DFT results

When a (11-20)-oriented Ag2BrI surface (space group R3m) (4.5 Å film) is calculated with DFT (PBE), the ionization energy is 5.43 eV. We ran DFT (PBEsol) on a (110)-oriented rutile TiO2 surface (13.0 Å film) and found that its ionization energy is 7.43 eV. When it is measured, the ionisation energy is 7.67 eV (single crystal, (110) face, UPS work function plus XPS valence-band edge). We ran r2SCAN+D3(BJ) on a two-dimensional structure of Pd3P2S8 (space group P-3m1) (2 layers) and found that its ionization energy is 6.61 eV. When a (0001)-oriented film of Si3N4 (about 7 Å thick, with As for the outermost N) is calculated with HSE06@PBE, the ionization energy is 5.86 eV. We ran HSE06@PBE on the (11-20) surface of CuPt-ordered InAlP2 (space group R3m) (4.0 Å film) and found that its ionization energy is 6.18 eV. We ran PBE+D3 on a two-dimensional structure of 2H-SnS2 (space group P-3m1) (2 layers) and found that its ionization energy is 6.90 eV. In experiments on SnS2 (P-3m1), the ionisation energy is 6.54 eV. When a two-dimensional structure of CdBr2 is calculated with DFT (PBEsol), the ionization energy is 7.18 eV. We ran r2SCAN meta-GGA on a (110)-oriented B1 RbBr surface (12.4 Å film) and found that its ionization energy is 5.67 eV. When a (001)-oriented HfBa2O4 surface (space group I4/mmm) (20.3 Å film) is calculated with DFT (PBEsol), the ionization energy is 3.70 eV. When a two-dimensional structure of Ge2SSe (space group P2_1/m) (2 layers) is calculated with HSE06@PBE, the ionization energy is 4.95 eV. Experimentally, Ge2SSe (alloy, Pnma) has an ionisation energy of 5.6 eV (XPS). When a sheet of SiAs is calculated with PBE+D3(BJ), the ionization energy is 5.41 eV. We ran PBE+D3(BJ) on a two-dimensional structure of InS (space group P-6m2) (1 layer) and found that its ionization energy is 6.42 eV. When the (110) surface plane of diamond (C) (7.5 Å film, hydrogen-capped) is calculated with HSE06@PBE, the ionization energy is 3.77 eV. We ran r2SCAN meta-GGA on a (010)-oriented Al5PAs3Sb surface (space group Imm2) (8.2 Å film) and found that its ionization energy is 5.23 eV. We ran DFT (PBE) on a (0001)-oriented beta-Ge3N4 surface (space group P6_3/m) (4.7 Å film) and found that its ionization energy is 6.10 eV. When a sheet of orthorhombic GeS (space group Pnma) (4 layers) is calculated with HSE06@PBE, the ionization energy is 5.24 eV. In experiments on GeS (orthorhombic layered, Pnma), the ionisation energy is 5.74 eV (XPS). When a sheet of Sb2SSeTe (space group R3m) (1 layer) is calculated with PBE+D3(BJ) (remark: doubtful), the ionization energy is 5.43 eV. We ran PBE+D3 on a (100)-oriented SnMg2O4 surface (space group Pbam) (5.2 Å film) and found that its ionization energy is 6.60 eV. When a (110)-oriented zinc-blende CdTe surface (7.0 Å film) is calculated with vdW-DF-C09, the ionization energy is 5.16 eV. In experiments on the (110) surface of CdTe (F-43m), the ionisation energy is 5.78 eV ((110) face). We ran DFT (PBEsol) on a (100)-oriented CuKS2 surface (space group Cmcm) (10.8 Å film) and found that its ionization energy is 4.65 eV. When a neutral Se vacancy (4-fold site) in a sheet of Bi2OSe2 (20-atom cell) is calculated with HSE06@PBE (remark: doubtful), the ionization energy is 5.23 eV. We ran r2SCAN meta-GGA on a (110)-oriented elpasolite InNaCs2Cl6 surface (11.1 Å film) and found that its ionization energy is 7.14 eV. We ran PBE+D3(BJ) on a two-dimensional structure of Sn3S2Se4 (space group Cm) (1 layer) (remark: doubtful) and found that its ionization energy is 5.94 eV. When a (11-20)-oriented HgZnTe2 surface (space group R3m) (9.1 Å film) is calculated with PBE+D3(BJ), the ionization energy is 5.09 eV.